{"compound": "Mg2ScGa3O8", "space_group": "No. 8", "method": "PBE", "calculated widest gap near the Fermi level [eV]": 2.520, "calculated gap between filled and empty levels [eV]": 2.520}
{"compound": "Pb2SnTiO6", "space_group": "No. 6", "method": "HSEsol", "calculated widest gap near the Fermi level [eV]": 3.003, "calculated gap between filled and empty levels [eV]": 3.003}
{"compound": "Hf3S5Se", "space_group": "No. 156", "system": "chlorine atom occupying a sulfur lattice site (site 1 of 5), 1 in 20", "method": "PBE+D3(BJ)", "remark": "doubtful", "calculated widest gap near the Fermi level [eV]": 0.522, "observed": "undoped Hf3S5Se (alloy, P-3m1): band gap 1.73 eV (300 K, optical absorption edge)"}
{"compound": "ordered CaTe0.5Se0.5", "space_group": "No. 123", "system": "sulfur atom occupying a selenium lattice site (site 1 of 3), 1 in 8", "method": "PBEsol", "calculated widest gap near the Fermi level [eV]": 1.393, "calculated gap between filled and empty levels [eV]": 1.393}
{"compound": "NaLiNb2O6", "space_group": "No. 146", "system": "neutral niobium self-interstitial, 40-atom cell", "method": "LDA", "calculated widest gap near the Fermi level [eV]": 2.158, "calculated gap between filled and empty levels [eV]": 0.000}
{"compound": "NaCaBO3", "space_group": "No. 15", "method": "LDA", "calculated widest gap near the Fermi level [eV]": 3.130, "calculated gap between filled and empty levels [eV]": 3.130}
{"compound": "ordered HfS0.4Se1.6", "space_group": "No. 156", "method": "PBE+D3(BJ)", "calculated widest gap near the Fermi level [eV]": 0.266, "calculated gap between filled and empty levels [eV]": 0.266, "observed": "HfS0.4Se1.6 (alloy, CdI2-type layered hexagonal, P-3m1): band gap 1.35 eV (300 K, optical absorption)"}
{"compound": "Ba2S3", "space_group": "I41md", "method": "WC", "calculated widest gap near the Fermi level [eV]": 1.529, "calculated gap between filled and empty levels [eV]": 1.529}
{"compound": "Ga3AlN4", "space_group": "Cm", "method": "LDA", "calculated widest gap near the Fermi level [eV]": 2.571, "calculated gap between filled and empty levels [eV]": 2.571, "observed": "Ga3AlN4 (alloy, P63mc): band gap 3.95 eV (film, 106 nm, 300 K, spectroscopic ellipsometry)"}
{"compound": "ordered Sc0.5In0.5N", "space_group": "No. 12", "method": "r²SCAN+D3(BJ)-ATM", "calculated widest gap near the Fermi level [eV]": 1.881, "calculated gap between filled and empty levels [eV]": 1.881}
{"compound": "ilmenite-type nickel titanium oxide", "method": "r²SCAN+rVV10", "calculated widest gap near the Fermi level [eV]": 2.233, "calculated gap between filled and empty levels [eV]": 2.233}
{"compound": "ordered Ge0.25Si0.75O2", "space_group": "No. 65", "system": "neutral silicon vacancy (site 2 of 2), 24-atom cell", "method": "PBE", "remark": "doubtful: the moment doesn't fit the electron count, so bands are partly filled on this k-mesh", "calculated widest gap near the Fermi level [eV]": 3.633, "calculated gap between filled and empty levels [eV]": 0.000}